First-principles data

We ran PET-OMAD-S (machine-learned potential) on 3R-CuLaO₂ and found that its lowest ω_opt(Γ) (< 0 if imaginary) is 100.9 1/cm. When α-Ti [P63/mmc] (at 3 GPa) is calculated with DFT (PBEsol), the lowest ω_opt(Γ) (< 0 if imaginary) is 125.9 1/cm, the phonon-limited in-plane resistivity ρ_ab at room temperature is 50.23 uOhm cm, the e-ph resistivity at room temperature (I ∥ c) is 47.42 uOhm cm, the e-ph coupling constant is 0.646 and the electron mean free path λ (300 K) is 2.618 nm. When Ti (P63/mmc) at ambient pressure is measured, the resistivity is 45.35 μΩ cm (single crystal, in the basal plane, 273 K), the resistivity is 48 μΩ cm (single crystal, along c, 273 K) and the electron–phonon coupling constant is 0.38 (by McMillan's formula, from Tc and Debye temperature, mu* = 0.13). We ran DFT (r2SCAN) on tetragonal AlIrTi [I4mm] and found that its lowest ω_opt(Γ) (< 0 if imaginary) is 181.9 1/cm. When AlB2-type HfB₂ (external pressure of 2.5 GPa) is calculated with DFT (PBEsol), the lowest ω_opt(Γ) (< 0 if imaginary) is 456.8 1/cm, the phonon-limited in-plane resistivity ρ_ab at room temperature is 4.244 uOhm cm, the e-ph resistivity at room temperature (I ∥ c) is 5.272 uOhm cm, the e-ph coupling constant is 0.120 and the electron mean free path λ (300 K) is 50.76 nm. Experimentally, HfB2 (P6/mmm) at ambient pressure has a resistivity of 10.6 μΩ cm (298 K, probably sintered sample) and a resistivity of 11 μΩ cm.